Calculated properties

| Compound | Symmetry | Case | Method | Remark | Theoretical band gap [eV] | lab value |
|---|---|---|---|---|---|---|
| CdHgS2 (cadmium mercury sulfide) | C2 | - | GGA-PBE | - | 0.77 | - |
| YGa2Al3N6 (yttrium gallium aluminum nitride) | P3m1 | (11-20) in-plane biaxial strain of +1% | GGA-PBEsol | - | 2.07 | - |
| MgTe (magnesium telluride) | P63/mmc | at 4 GPa | HSE06@PBE | - | 1.35 | MgTe (phase not stated) at ambient pressure: band gap 3.6 eV |
| 4H-SiC | - | - | MS2 | - | 2.55 | band gap 3.26 eV (4H polytype) |
| BaS2 (barium sulfide) | I4/mmm | - | GW (G0W0@PBE) | - | 2.63 | BaS2 (C2/c): optical gap 2.7 eV (give or take 0.1, taken as an indirect gap, at room temperature, from a Tauc plot of transmittance, on a polycrystalline film) |
| Mo2S3Se | P21/m | +1.5% strain applied along the [010] axis | LDA | - | 0.62 | Mo2S3Se (alloy, P63/mmc): optical gap 1.79 eV (1 layer, photoluminescence) |
| Ru2Rh3CoAl6 intermetallic | Pmmm | - | r²SCAN | - | 0.00 | - |
| ilmenite-type MnNiO3 | R-3 | - | HSE | - | 3.06 | MnNiO3 (rhombohedral, R-3): band gap 2.2 eV (nanostructure, UV-visible absorption) |
| Al4P3As | Cm | (001) in-plane biaxial strain of +2.4% | GW (G0W0@PBE) | - | 2.01 | - |
| Pb2TeSe | Pmc21 | - | vdW-DF-cx | - | 0.42 | PbSe0.5Te0.5 (alloy, Fm-3m): band gap 0.3 eV (300 K, optical gap) |
| SrSnBr4 | P4/nmm | at 2 GPa | rVV10 | - | 2.14 | - |
| In4Te2SeS | P3m1 | - | HSEsol | doubtful: the step to a band edge, which was taken from another method's bands, may not hold here | 0.47 | - |
| tetragonal ZrO2 | - | - | HSE | - | 5.67 | band gap 5.8 eV (tetragonal) |
| ZrHfSiO6 | P2 | at 2 GPa | optB88-vdW | - | 4.56 | - |
| GaAs (gallium arsenide) | R-3m | at the lattice parameters of GaP | HSE06@PBE | - | 0.59 | unstrained GaAs (zincblende, F-43m): band gap 1.43 eV |
| GeSiO4 | I-4 | +1.5% (110) biaxial strain, out-of-plane dimension fixed | HSE06@PBE | - | 6.27 | - |
| CsRb3Se6 | Cm | -3% biaxial strain in the (001) plane | LDA | - | 0.55 | - |
| pyrite-type CdS2 | - | +1% strain applied along the [111] axis | HSE06@PBE | - | 2.10 | - |
| NbCrAlC (niobium chromium aluminum carbide) | P-6m2 | (11-20) in-plane biaxial strain of +0.8% | AM05 | - | 0.00 | - |
| Sr2ZrTiO6 (strontium zirconium titanium oxide) | Amm2 | - | GGA-PBEsol | - | 2.76 | - |
| perovskite CsCdF3 | - | (111) in-plane biaxial strain of +1% | GGA-PBEsol | - | 3.15 | - |
| CdHgSSe | P3m1 | - | HSE | - | 0.49 | - |
| NaCl-type LiI | - | at 3 GPa | GW (G0W0@LDA) | - | 6.04 | LiI (Fm-3m) at ambient pressure: band gap 6.0 eV |
| SnCdO2 (tin cadmium oxide) | P4mm | - | LDA | - | 0.42 | - |
| GaAl4As5 (gallium aluminum arsenide) | R3m | (11-20) in-plane biaxial strain of -1% | LDA | - | 1.15 | - |
| InGaSe2 (indium gallium selenide) | - | freestanding sheet, uniaxial Δa/a_0 = +3.2%, with a the shortest lattice vector | LDA | - | 1.44 | - |
| PbCaTiSnO6 | F-43m | - | HSE | - | 4.68 | - |
| wurtzite CdS | - | - | HSE06@PBE | - | 2.08 | band gap 2.4 eV (295 K) |
| SiS2-type BeCl2 | - | - | LDA | - | 6.12 | - |
| HfTi2SiO8 | Pmmm | at 7.5 GPa | B3LYP | - | 3.18 | - |
| 1T-NbSe2 | P-3m1 | -3% biaxial strain in the (0001) plane | GFN1-xTB (tight binding) | - | 0.00 | unstrained NbSe2 (P63/mmc): band gap 0 eV (a metal, no gap) |
| SnPt3S4Se4 | P2/m | - | GGA-PBE | - | 0.19 | - |